Q: What does GGA-PBE give for ordered Hf0.5Ti0.5VO4 (space group Cmm2)?
A: The distance from V to its farthest first-shell neighbor is 2.118 angstrom.

Q: What does GGA-PBEsol give for scheelite SrWO4 (space group I41/a) (+3.6% uniaxial strain along [001], other dimensions held)?
A: The computed bandgap energy is 4.4 eV.

Task: estimate the rigid-ion Morse (force field) result for scandium aluminate (space group Cm) (-2.4% uniaxial strain along [100]).
Answer: cell volume per atom 10 A^3/atom
As measured, unstrained ScAlO3 (Pnma) has a volume of 9.30 Å³/atom (293 K, diffraction).

Q: What does HSE06@PBE give for BaMgSn2O6 (space group P4/mmm)?
A: The computed bandgap energy is 3.0 eV.

Q: What does MACE-MPA-0 (machine-learned potential) give for Hf3NbO8 (space group P-4m2)?
A: The cell volume per atom is 11 A^3/atom.

Task: estimate the PET-OMat-S (machine-learned potential) result for ordered Si0.5Sn0.5 (space group Fmmm) (-2.4% biaxial strain in the (010) plane) (remark: without LO-TO splitting).
Answer: top zone-centre optical mode 432 cm⁻¹

Q: What does MACE-MPA-0 (machine-learned potential) give for MoMnCdAl9 (space group P-6m2) (remark: doubtful: it relaxed to a cell whose proportions differ from the given one's by over 8%)?
A: The cell volume per atom is 17 A^3/atom.

Task: estimate the LDA result for titanium orthosilicate (space group P-6m2).
Answer: cell volume per atom 20 A^3/atom

Q: What does GGA-PBEsol give for beta-Sn (space group I41/amd) (-2% biaxial strain in the (001) plane)?
A: The cell volume per atom is 26 A^3/atom.
Experiment gives unstrained Sn (I41/amd) a volume of 27.05 Å³/atom (diffraction).

Task: estimate the GGA-PBE result for Ta2V3CN4 (space group P3m1) (-2.4% biaxial strain in the (10-10) plane).
Answer: DOS near EF (about ±0.2 eV) 0.363 states/eV per atom, strain energy Es 27.75 meV per atom and mean in-plane stress (negative in compression) -19.16 GPa

Q: What does LDA give for zinc tin nitride (space group P-6m2)?
A: The ΔHf is 0.5 eV/atom.

Task: estimate the GGA-PBE result for Pb3HgS2Te2 (space group P4/mmm).
Answer: lattice parameter along the a axis 4.313 angstrom, cell parameter along the c axis 13.14 angstrom, crystal density 7.755 g/cm3 and average nearest-neighbor distance 3.032 angstrom

Q: What does SevenNet-l3i5 (machine-learned potential) give for HgBi2O6 (space group P42/mnm)?
A: The cell volume per atom is 15 A^3/atom.

Task: estimate the PET-OMat-S (machine-learned potential) result for SnGe3SSe3 (space group Pmm2) (+0.75% uniaxial strain along [001]).
Answer: cell volume per atom 24 A^3/atom

Q: What does vdW-DF-C09 give for sudovikovite (platinum diselenide)?
A: The lowest zone-centre optic mode frequency (negative when imaginary) is 166.6 cm⁻¹.

Task: estimate the PBE+D3(BJ) result for ReSTe (space group P63mc).
Answer: cell volume per atom 20 A^3/atom
Measurements on ReSTe (F-43m) find a volume of 21.11 Å³/atom (296 K, diffraction).

Q: What does GGA-PBEsol give for PdCoOSe (space group R3m)?
A: The cell volume per atom is 14 A^3/atom.

Q: What does PET-OMat-S (machine-learned potential) give for ZrTi2N3 (space group Cmmm)?
A: The polycrystalline transverse sound velocity is 4.804 km/s and the ΘD (elastic) is 724.1 K.

Q: What does PET-MAD-S 1.6 (machine-learned potential) give for AuInSSe (space group R3m)?
A: The cell volume per atom is 21 A^3/atom.

Q: What does B3LYP give for ordered Cd0.2Mg0.8O (space group I-4m2) (-2.4% biaxial strain in the (001) plane, other dimensions held)?
A: The computed bandgap energy is 3.9 eV.

Q: What does GGA-PBE give for Li4AgCuP2 (space group R3m)?
A: The crystal density is 4.077 g/cm3, the average nearest-neighbor distance is 2.524 angstrom, the lattice parameter along the a axis is 4.218 angstrom, the cell parameter along the c axis is 20.70 angstrom and the ⟨dNN⟩ (P site, 14-fold coordination) is 2.758 angstrom.

Task: estimate the GGA-PBEsol result for MnFePd3Ni3 (space group Pmm2).
Answer: cell volume per atom 13 A^3/atom

Q: What does GGA-PBE give for α-sodium disulfide (+0.8% biaxial strain in the (0001) plane)?
A: The lattice parameter along the a axis is 7.732 angstrom, the cell parameter along the c axis is 5.369 angstrom, the crystal density is 1.973 g/cm3, the average nearest-neighbor distance is 2.531 angstrom, the d_min(Na–first shell) is 2.877 angstrom and the distance from Na to its farthest first-shell neighbor is 2.969 angstrom.
As measured, unstrained NaS (α, Na2O2 type, P-62m) has a = 7.629, c = 5.394 Å (X-ray diffraction) and a density of 2.01 g/cm³.

Q: What does SevenNet-0 (machine-learned potential) give for LaYGa2O6 (space group P4/mmm) (on the lattice of LaYAl2O6)?
A: The Voigt–Reuss–Hill shear modulus is 95.17 GPa, the Hill-averaged Young's modulus is 255.1 GPa, the elastic stiffness constant C11 is 415.9 GPa, the elastic stiffness constant C12 is 194.5 GPa, the elastic stiffness constant C13 is 186.3 GPa and the elastic stiffness constant C33 is 426.8 GPa.